{"compound": "KCuPdO2", "space_group": "Imma, orthorhombic", "method": "DFT-r2SCAN", "density [g/cm³]": 4.77, "energy above competing phases [meV/atom]": 27}
{"compound": "LiRuRhSb", "space_group": "P4/nmm, tetragonal", "system": "treated as non-magnetic", "method": "DFT-r2SCAN", "bulk modulus [GPa]": 173}
{"compound": "LiLaSn2", "space_group": "Cmcm, orthorhombic", "method": "DFT-r2SCAN", "volume [Å³ per atom]": 25}
{"compound": "YbAuBi", "space_group": "P63mc", "method": "DFT-r2SCAN", "computed band gap [eV]": 0.0}
{"compound": "LuFe2Ge2", "space_group": "P4/nmm, tetragonal", "measured": "LuFe2Ge2 (I4/mmm): band gap 0 eV (metallic, no gap)", "method": "DFT-r2SCAN", "computed band gap [eV]": 0.0}
{"compound": "SrMg2Mo3O12", "space_group": "R-3c, rhombohedral", "method": "r2SCAN+U", "net moment [μB per atom]": 0.0}
{"compound": "Lu2CCl2", "space_group": "R-3m, rhombohedral", "method": "r2SCAN+rVV10", "energy of formation [eV per atom]": -1.9}
{"compound": "ErB2C2", "space_group": "P4/mbm, tetragonal", "method": "DFT-PBE", "density [g/cm³]": 7.08, "energy above competing phases [meV/atom]": -1, "states at Fermi level [per eV per atom]": 0.17}
{"compound": "Li3LaFeN3", "space_group": "R-3, rhombohedral", "method": "r2SCAN+rVV10", "net moment [μB per atom]": 0.0}
{"compound": "AgAl3Te5", "space_group": "Cc, monoclinic", "method": "DFT-r2SCAN", "computed least direct gap [eV]": 1.61}
{"compound": "Pd(BF4)F3", "space_group": "P2/c", "method": "DFT-r2SCAN", "remark": "the magnetic order is undecided", "net moment [μB per atom]": 0.1}
{"compound": "RbAgSe", "space_group": "P4/nmm, tetragonal", "method": "DFT-HSE06", "computed least direct gap [eV]": 1.41}
{"compound": "Rb2PdS3", "space_group": "C2/c, monoclinic", "method": "optB86b-vdW", "computed band gap [eV]": 1.0}
{"compound": "RbBF4", "space_group": "Pnma", "method": "r2SCAN+rVV10", "computed least direct gap [eV]": 9.06}
{"compound": "Pb5O4Te", "space_group": "P2_1/m, monoclinic", "method": "DFT-PBE", "computed band gap [eV]": 1.1}
{"compound": "C2I", "space_group": "P2/c", "method": "r2SCAN+rVV10", "volume [Å³ per atom]": 19}
{"compound": "CaNb2O4", "space_group": "Pnnm, orthorhombic", "method": "DFT-PBE", "energy of formation [eV per atom]": -2.6}
{"compound": "RbAg2PS4", "space_group": "I-42m, tetragonal", "method": "an optimally tuned hybrid with spin-orbit coupling", "computed band gap [eV]": 3.0}
{"compound": "AlP3O9", "space_group": "R32, rhombohedral", "measured": "AlP3O9 (cubic, I-43d): density 2.71 g/cm³", "method": "r2SCAN+rVV10", "density [g/cm³]": 2.19, "energy above competing phases [meV/atom]": 24, "cohesive energy [eV/atom]": 5.65}
{"compound": "tetragonal Mn2Sb", "measured": "formation enthalpy -7.8 kcal/mol (298 K)", "method": "DFT-r2SCAN", "energy of formation [eV per atom]": -0.2}
{"compound": "NaHf2AsS3", "space_group": "P-1, triclinic", "method": "DFT-r2SCAN", "energy of formation [eV per atom]": -1.5}
{"compound": "Sc2Ti6Ni9Si2", "space_group": "P-6m2", "method": "the learned potential PET-OMATPES, at its own relaxed structure and not DFT's", "volume, as a learned potential alone relaxes it [Å³ per atom]": 13.21, "formation energy, as a learned potential alone relaxes it [eV per atom]": -0.537, "energy above rivals, as a learned potential alone relaxes it [meV per atom]": 37}
{"compound": "InAl4As5", "space_group": "I-4, tetragonal", "method": "r2SCAN+rVV10", "computed band gap [eV]": 1.8}
{"compound": "Lu3SeSF5", "space_group": "R3m, rhombohedral", "method": "r2SCAN+rVV10", "computed band gap [eV]": 2.4}